Computed values

At the DFT (PBEsol) level, Ti₆WIr₅ (space group Cmmm, no. 65) shows a volume of 14.7 Å³ per atom. At the DFT (r2SCAN) level, LaYAg2 (space group Fm-3m) shows a volume of 25.9 Å³ per atom. At the DFT (r2SCAN) level, Ru₂NiPt₈Au (space group Pmm2, no. 25) (1 + 1 superlattice) (remark: doubtful) shows a volume of 15.1 Å³ per atom. According to PET-OMAD-S (machine-learned potential), Ta₃Al (space group Cmcm, no. 63) has a volume of 17.1 Å³ per atom. According to DFT (r2SCAN), WAl₅ (space group P6₃22, no. 182) has a volume of 15.1 Å³ per atom. At the DFT (PBEsol) level, LaMnGa (space group P4/nmm, no. 129) shows a volume of 21.1 Å³ per atom. According to DFT (r2SCAN), CuCo₂Sn (space group P4/mmm, no. 123) (remark: doubtful: it relaxed to a cell whose proportions differ from the given one's by over 8%) has a volume of 13.5 Å³ per atom. According to vdW-DF3-opt1, Zr2TeSeS2 (space group P2/m) (2 + 2 superlattice) has a volume of 24.9 Å³ per atom. According to rev-vdW-DF2, GeSeS (space group Pmmn, no. 59) (4 + 4 superlattice) has a volume of 23.9 Å³ per atom. At the hybrid DFT (HSE06) level, Hf₃Zr₃PtPd (space group R3̄, no. 148) (2 + 2 superlattice) shows a volume of 20.1 Å³ per atom. At the DFT (r2SCAN) level, NbNi (space group P4/mmm, no. 123) shows a volume of 14.0 Å³ per atom. At the PET-OMat-S (machine-learned potential) level, Ti₂Al₃Pt₃ (space group R3̄m, no. 166) (2 + 2 superlattice) shows a volume of 15.5 Å³ per atom. According to DFT (PBEsol), Zr6SnPb (space group P-3m1) (2 + 2 superlattice) has a volume of 21.8 Å³ per atom. According to DFT (PBEsol), Sc₄Hf₂TlIn (space group P4/mmm, no. 123) (1 + 1 superlattice) has a volume of 22.1 Å³ per atom. At the DFT-LDA level, Mg₄CoCu₃ (space group P4/mmm, no. 123) shows a volume of 13.9 Å³ per atom. According to MACE-MPA-0 (machine-learned potential), La2FeIrPd2Sb4 (space group P21/m) (2 + 2 superlattice) has a volume of 22.1 Å³ per atom. According to DFT (r2SCAN), reidite (zirconium silicate) has a volume of 9.9 Å³ per atom. In experiments on it, the volume is 10.09 Å³/atom (diffraction). According to LAK, Cd₂SiGeN₄ (space group P222₁, no. 17) (2 + 2 superlattice) has a volume of 12.9 Å³ per atom. According to r2SCAN-L, CaCuBi (space group F4̄3m, no. 216) has a volume of 24.6 Å³ per atom. According to DFT (r2SCAN), Rb₂AlGaS₄ (space group Pm, no. 6) (2 + 2 superlattice) has a volume of 31.9 Å³ per atom. At the DFT (r2SCAN) level, Zr₂CuAs₂ (space group P6₃/mmc, no. 194) shows a volume of 18.0 Å³ per atom. At the PET-OMat-S (machine-learned potential) level, Ba2CPNBr2 (space group Cm) shows a volume of 31.6 Å³ per atom. According to MACE-MPA-0+D3(BJ) (machine-learned potential), SrCaO2 (space group P-3m1) (3 + 3 superlattice) has a volume of 15.4 Å³ per atom. At the PET-OMat-S (machine-learned potential) level, MnCoRu₄Sb₂ (space group P4/mmm, no. 123) (1 + 1 superlattice) shows a volume of 15.0 Å³ per atom. According to PBEsol+D3, β-RbCuC₂ has a volume of 23.9 Å³ per atom. As measured, it has a volume of 24.47 Å³/atom (diffraction). At the DFT (r2SCAN) level, CsCN (cesium cyanide) (space group R3m, no. 160) shows a volume of 25.4 Å³ per atom. At the DFT (PBEsol) level, ZrVPt4Ga2 (space group P-6m2) (1 + 1 superlattice) shows a volume of 16.1 Å³ per atom. According to optB88-vdW, Rb₂Pt₃S₄ (space group Fmmm, no. 69) has a volume of 24.7 Å³ per atom. In experiments on Rb2Pt3S4 (Fmmm), the volume is 25.59 Å³/atom (diffraction). At the DFT (PBEsol) level, TaVCo₂Ni₂Si₆ (space group Pm, no. 6) (1 + 1 superlattice) shows a volume of 13.4 Å³ per atom. According to DFT (r2SCAN), Sr2Ni2Cu2SiGe (space group P3m1) (2 + 2 superlattice) has a volume of 19.3 Å³ per atom. At the DFT (PBEsol) level, cubic antiperovskite Sr₃SnO shows a volume of 26.4 Å³ per atom. At the DFT (r2SCAN) level, Ta₄CuGa (space group I422, no. 97) shows a volume of 16.4 Å³ per atom.